Calculated properties

alpha-tantalum hemicarbide (space group #164), +1.2% shear strain between [11-20] and [1-100] by GGA-PBEsol => calculated band gap 0.0 eV [measured: unstrained Ta2C (P-3m1): band gap = 0 eV (a metal, no gap)]
ordered Hg$_{0.5}$Zn$_{0.5}$S (space group #33), +2% biaxial strain in the (001) plane by r2SCAN+rVV10 => volume 23 Å³ per atom
cesium hexafluoroaurate (space group #148), -2% biaxial strain in the (10-10) plane by SOGGA11-X => calculated band gap 7.1 eV
ordered Mg$_{0.25}$Zn$_{0.75}$O (space group #139) by r²SCAN => calculated smallest direct gap 3.319 eV [measured: Mg0.25Zn0.75O (alloy, wurtzite, P63mc): band gap = 3.8 eV (film, 300 K, optical absorption)]
ordered Cd$_{0.75}$Hg$_{0.25}$S$_{0.25}$Te$_{0.75}$ (space group #6) by PET-OMat-S (machine-learned potential) => shear modulus (Hill average) 13.53 GPa, Young's modulus (Hill average) 36.19 GPa, Poisson's ratio (Hill average) 0.337, longitudinal speed of sound in a polycrystal 3.068 km/s, transverse speed of sound in a polycrystal 1.520 km/s, elastic Debye temperature 157.1 K
AlCaF$_{6}$In (space group #149) by GGA-PBEsol => mean electronic relative permittivity 2.395, long-wavelength refractive index (mean over directions) 1.548, birefringence (extraordinary less ordinary index) -0.007
BaITe (space group #71) by rVV10 => formation energy -1.7 eV per atom
Al$_{3}$AsGaN$_{3}$ (space group #156) by GGA-PBEsol (remark: without LO-TO splitting) => highest zone-center phonon frequency 705 cm⁻¹
Heusler Co2MnSb (space group Fm-3m) by DFT-LDA => density of states within about 0.2 eV of the Fermi level 0.999 states/eV per atom, mean Fermi velocity 2.336 10⁵ m/s, spin polarisation near the Fermi level -52.24 %, largest spin moment on one atom 3.280 μB
S$_{3}$SeVW (space group #156), +1% biaxial strain in the (0001) plane by PBEsol+SOC => net magnetic moment 0.1 μB per atom
AuGa$_{2}$SnSr (space group #44) by GGA-PBEsol => volume 23 Å³ per atom
LiMgHgSb (space group F-43m) by GGA-PBEsol (remark: without LO-TO splitting) => highest zone-center phonon frequency 217 cm⁻¹
Ba2CuO2F (space group R-3m), +2% biaxial strain in the (0001) plane, other dimensions held by r²SCAN => mean distance to the nearest neighbour 2.259 Å, shortest distance from Cu to its first shell of neighbours 1.795 Å, longest distance from Cu to its first shell of neighbours 1.795 Å
AuBiPb (space group #216) by PET-OMAD-S (machine-learned potential) => highest zone-centre vibration of the computed cell 100.8 cm⁻¹
ScIrGa5 (space group P4/mmm) by BLYP => formation energy -0.4 eV per atom
AgNCO (space group Cmcm), +1.6% biaxial strain in the (010) plane by rVV10 => energy relative to the unstrained cell 0.708 meV/atom, mean in-plane stress, positive in tension 0.449 GPa
ordered WS$_{1.5}$Te$_{0.25}$Se$_{0.25}$ (space group #8) by r2SCAN+D3(BJ) (remark: doubtful) => mean electron effective mass 0.55 electron masses
CaIO$_{6}$RbSr (space group #146), at 5 GPa by PBEsol0 => calculated smallest direct gap 6.330 eV
RbCdAs (space group P4/nmm) by GGA-PBEsol => lowest optical phonon at the zone centre (negative if imaginary) 54.30 cm⁻¹, mean lattice thermal conductivity at 300 K 2.005 W/(m K), lattice thermal conductivity across the c axis at 300 K 2.593 W/(m K), lattice thermal conductivity along the c axis at 300 K 0.828 W/(m K), mean lattice thermal conductivity at 300 K with a single isotope of each element 2.012 W/(m K)
ruthenium monoboride (space group #187) by optB88-vdW => lowest optical phonon at the zone centre (negative if imaginary) 514.1 cm⁻¹
MgGeTe2 (space group R-3m) by optB88-vdW => shear modulus (Hill average) 31.61 GPa, Young's modulus (Hill average) 78.47 GPa, elastic constant C11 88.39 GPa, elastic constant C12 24.08 GPa, elastic constant C13 36.63 GPa
BIn$_{4}$Sb$_{5}$ (space group #44) by PET-OMAD-S (machine-learned potential) => volume 30 Å³ per atom
CuNb (space group #123) by GGA-PBEsol => bulk modulus 182 GPa
L12 GeMn$_{3}$ by MS-PBEl (remark: doubtful) => volume 12 Å³ per atom
ScAlPAs (space group R3m) by HSE => mean electron effective mass 1.17 electron masses
BaRh$_{2}$Sn (space group #166), +0.75% uniaxial strain along [0001] by GGA-PBEsol => density of states within about 0.2 eV of the Fermi level 0.707 states/eV per atom, mean Fermi velocity 4.345 10⁵ m/s, energy relative to the unstrained cell 0.335 meV/atom, uniaxial stress, positive in tension 0.601 GPa
ordered In$_{0.4}$Ga$_{0.6}$P$_{0.8}$Sb$_{0.2}$ (space group #160) by PET-MAD-S 1.6 (machine-learned potential) => volume 24 Å³ per atom
MgO$_{8}$SnSrTi$_{2}$ (space group #8) by GGA-PBEsol => calculated band gap 2.9 eV
thortveitite-type indium disilicate, +2% uniaxial strain along [001], other dimensions held by r²SCAN => lowest optical phonon at the zone centre (negative if imaginary) 109.2 cm⁻¹
delafossite CoO$_{2}$Pd (space group #166), +2.4% biaxial strain in the (0001) plane, other dimensions held by HSE => density of states within about 0.2 eV of the Fermi level 0.082 states/eV per atom, energy relative to the unstrained cell 16.85 meV/atom, mean in-plane stress, positive in tension 10.48 GPa
bismuth triselenide (space group #11), -1.5% biaxial strain in the (100) plane by r2SCAN+SOC => energy relative to the unstrained cell 2.673 meV/atom, mean in-plane stress, positive in tension -0.903 GPa
ordered Cd$_{0.25}$Zn$_{0.75}$Se$_{0.75}$Te$_{0.25}$ (space group #156), +1.5% uniaxial strain along [11-20] by optPBE-vdW => volume 27 Å³ per atom